PET-OMat-S (machine-learned potential) run on wurtzite AlN in P63mc finished: volume per atom = 11 A^3/atom [lab value: volume = 10.43 Å³/atom (diffraction)]
GGA-PBEsol run on ordered Sr0.5Ca0.5Mg2 in P63mc, hexagonal finished: volume per atom = 29 A^3/atom
rev-vdW-DF2 run on ordered Sn0.5Ge0.5Se0.25Te0.75 in Pm, monoclinic finished: volume per atom = 29 A^3/atom
Buckingham (force field) run on TiO2(B) in C2/m finished: volume per atom = 12 A^3/atom [lab value: TiO2 (P42/mnm): volume = 10.39 Å³/atom (300 K, diffraction)]
GGA-PBE run on B1 cadmium sulphide finished: volume per atom = 21 A^3/atom [lab value: CdS (F-43m): volume = 24.81 Å³/atom (diffraction)]
DFT-LDA run on Al1 Ga1 O3 in R32, rhombohedral finished: volume per atom = 9 A^3/atom
GGA-PBE run on TiCrV2O8 in C2/m finished: volume per atom = 12 A^3/atom
r²SCAN run on ordered Mg0.5Zn1.5Sn0.5Si0.5O4 in R3m, rhombohedral finished: volume per atom = 11 A^3/atom